Task: estimate the vdW-DF result for Co4Pd4Pt5 (I4/m).
Answer: net magnetic moment μ 0.82 μ_B/atom

In the lab, unstrained BaFeO3 (cubic perovskite, Pm-3m) shows a saturation moment per atom of 0.7 μB (powder, in a saturating field, magnetisation).
Q: What does TM give for cubic BaFeO₃ (+1.2% uniaxial strain along [001])?
A: The net magnetic moment μ is 0.71 μ_B/atom.

Measurements on Ni0.75Pt0.25 (alloy) find a saturation moment per atom of 0.44 μB.
Q: What does optB88-vdW give for PtNi₃ (I4/mmm)?
A: The net magnetic moment μ is 0.58 μ_B/atom.

Q: What does r²SCAN give for ordered MnCo₂Sn₀.₇₅Si₀.₂₅ (R-3m)?
A: The net magnetic moment μ is 1.27 μ_B/atom.

Task: estimate the vdW-DF2 result for CoAg₇ (I4/mmm).
Answer: net magnetic moment μ 0.00 μ_B/atom

Q: What does optPBE-vdW give for MnFe5Pt2 (I4/mmm)?
A: The net magnetic moment μ is 2.07 μ_B/atom.

Task: estimate the LDA+U result for BaFeSeO₆ (C2) (spins 90° spiral).
Answer: net magnetic moment μ 0.00 μ_B/atom

Task: estimate the r²SCAN result for Hf2TaV3C4 (P-3m1) (on the lattice of Ti2TaV3C4).
Answer: net magnetic moment μ 0.23 μ_B/atom

Task: estimate the r²SCAN0 result for Rb2LiCrI6 (P-3m1).
Answer: net magnetic moment μ 0.30 μ_B/atom

Q: What does GAM give for SrCaCoMoO₆ (I-4)?
A: The net magnetic moment μ is 0.30 μ_B/atom.

Q: What does HSE give for Ta₂MnPd₉ (I4/mmm) (+2.4% uniaxial strain along [100]) (remark: not the ground state)?
A: The net magnetic moment μ is 0.43 μ_B/atom.

Q: What does GGA-PBEsol give for MnRhAsO (Pmmn) (spins up-down-up-down)?
A: The net magnetic moment μ is 0.00 μ_B/atom.

Q: What does BEEF-vdW give for FePdS2 (P-6m2) (at 16 GPa) (remark: doubtful)?
A: The net magnetic moment μ is 0.37 μ_B/atom.

Q: What does r²SCAN give for MnZnGa₄O₈ (F-43m) (+2% biaxial strain in the (111) plane, other dimensions held)?
A: The net magnetic moment μ is 0.36 μ_B/atom.

Q: What does r²SCAN give for IrCo₃Ni₂ (Amm2)?
A: The net magnetic moment μ is 1.28 μ_B/atom.

Q: What does r²SCAN give for Fe₂Rh₃Ge (P-3m1) (on the lattice of Fe2Co3Ge)?
A: The net magnetic moment μ is 1.30 μ_B/atom.

Task: estimate the GGA-PBEsol result for TiMnCo₆ (P4/mmm) (+0.5% biaxial strain in the (001) plane).
Answer: net magnetic moment μ 0.02 μ_B/atom

Q: What does PBEsol+SOC give for UCo₅Si₃ (P4/mmm) (+1.5% biaxial strain in the (001) plane)?
A: The net magnetic moment μ is 0.58 μ_B/atom.

Q: What does HSE give for RuAgF₆ (R-3) (-1.2% uniaxial strain along [0001])?
A: The net magnetic moment μ is 0.38 μ_B/atom.

Task: estimate the vdW-DF result for SrPdMnGe2 (I-4m2).
Answer: net magnetic moment μ 0.63 μ_B/atom

Task: estimate the rev-vdW-DF2 result for H₂Mn₂O₃ (P-3m1) (on the lattice of H2Zn2O3).
Answer: net magnetic moment μ 1.38 μ_B/atom

Q: What does r²SCAN give for FeRuGa (P1)?
A: The net magnetic moment μ is 0.91 μ_B/atom.

Q: What does HSE give for AlB2-type CrB2 (P6/mmm)?
A: The net magnetic moment μ is 0.78 μ_B/atom.

Task: estimate the GGA-PBEsol result for CaCrNiAs₂ (I-4m2) (spins parallel).
Answer: net magnetic moment μ 0.37 μ_B/atom

Task: estimate the HSE result for Co₆In₅Al (Cmmm).
Answer: net magnetic moment μ 0.66 μ_B/atom

Task: estimate the SOGGA11 result for Ru2Co11NiZn2 (I4/mmm) (+1% biaxial strain in the (001) plane).
Answer: net magnetic moment μ 0.67 μ_B/atom

Q: What does MGGAC give for BaCuSnF₆ (C2)?
A: The net magnetic moment μ is 0.11 μ_B/atom.

Task: estimate the r²SCAN result for UIrSi (Pnma) (+1.5% biaxial strain in the (001) plane, other dimensions held).
Answer: net magnetic moment μ 0.64 μ_B/atom

Task: estimate the SCAN result for Fe5Ge (P-3m1).
Answer: net magnetic moment μ 2.13 μ_B/atom

Task: estimate the DFT-LDA result for PdCrSe₄ (P2/m) (spins ferromagnetic).
Answer: net magnetic moment μ 0.41 μ_B/atom

Q: What does optB88-vdW give for Na2Li2MoO4 (C2/m)?
A: The net magnetic moment μ is 0.22 μ_B/atom.

Q: What does mBJ give for H₄MnO₂Cl₂ (C2/m) (+3% uniaxial strain along [001], other dimensions held) (remark: not the ground state)?
A: The net magnetic moment μ is 0.56 μ_B/atom.